Calculated properties

We ran r2SCAN on a neutral N vacancy in NaNO2 in Imm2 (32-atom cell) and found that its calculated largest energy gap near the Fermi level is 1.074 eV and its calculated energy separation between the highest filled and lowest empty states is 1.074 eV. In the lab, undoped NaNO2 (Imm2) shows an optical gap of 3.14 eV (293.15 K, optical absorption edge).
When a neutral N vacancy (next to 3 In and 3 Sc) in rhombohedral ScInN2 in R-3m (32-atom host supercell) is calculated with PBEsol, the calculated largest energy gap near the Fermi level is 0.756 eV and the calculated energy separation between the highest filled and lowest empty states is 0.000 eV.